With HSE06, we obtain for Ga2AlP2Bi (I-4m2) (on the lattice of Ga2AlP2Sb) a calculated electronic band gap of 0.69 eV.
With LDA, we obtain for cubic Al1 Nb1 (Fd-3m) a calculated electronic band gap of 0.00 eV.
Calculations on monoclinic Ge3 Pb1 Si3 Sn1 (Pm) ((001) in-plane biaxial strain of +1.6%) with PBEsol0 yield a calculated electronic band gap of 0.77 eV.
With HISS, we obtain for tetragonal C1 N1 Zr2 (I4_1/amd) a calculated electronic band gap of 0.00 eV.
With HSE06, we obtain for CdY4Se7 (Cm) a calculated electronic band gap of 1.52 eV.
Calculations on Al5As4Sb (I-4) (-1.6% uniaxial strain along [001]) with HSE06 yield a calculated electronic band gap of 1.87 eV.
Measurements on Al0.5In0.5N (alloy, wurtzite, P63mc) find an optical gap of 2.56 eV (film, sputtered on sapphire, degenerate n-type 10^20-10^21 cm-3, Burstein-Moss shifted). With HSE06, we obtain for InAlN2 (P3m1) (at 6 GPa) a calculated electronic band gap of 2.21 eV.
When MgGeN2 (Pna21) is measured, the band gap is 4.28 eV (film, optical transmittance). With r2SCAN50, we obtain for MgGeN2 (R3m) (+1% uniaxial strain along [0001], other dimensions held) a calculated electronic band gap of 4.63 eV.
In the lab, Mg0.5Zn0.5O (alloy) shows a band gap of 4.5 eV (film, metastable solid solution). With HSE06, we obtain for orthorhombic ordered Mg0.5Zn0.5O (Cmmm) ((001) in-plane biaxial strain of +1%) a calculated electronic band gap of 3.74 eV.
With r2SCAN-L, we obtain for monoclinic Hf1 Mg1 N4 Sc2 (P2/m) (uniaxially strained by +1% along [100]) (remark: doubtful: the gap is so narrow that the bands may be crossed or inverted) a calculated electronic band gap of 0.05 eV.
Calculations on MgBeCd4Se2Te4 (C2) (-1% uniaxial strain along [010]) with optB88-vdW yield a calculated electronic band gap of 0.87 eV.
Calculations on tetragonal ordered Si0.125Ge0.875 (P-4m2) with PBEsol yield a calculated electronic band gap of 0.15 eV.
Calculations on RbPBr6 (C2/m) (+1.5% biaxial strain in the (001) plane) with TPSSh yield a calculated electronic band gap of 1.38 eV.
With rMS-RPBEl, we obtain for AgCd2InSe2S2 (Fmm2) (on the lattice of NaCd2InSe2S2) a calculated electronic band gap of 0.61 eV.
With r²SCAN, we obtain for orthorhombic Ir1 P1 Te1 (Pmn2_1) a calculated electronic band gap of 0.48 eV.
In the lab, SnO2 (P42/mnm) shows a band gap of 3.8 eV (rutile, powder, UV-vis-NIR diffuse reflectance). With DD-r2SCANH, we obtain for cassiterite (SnO2) a calculated electronic band gap of 3.98 eV.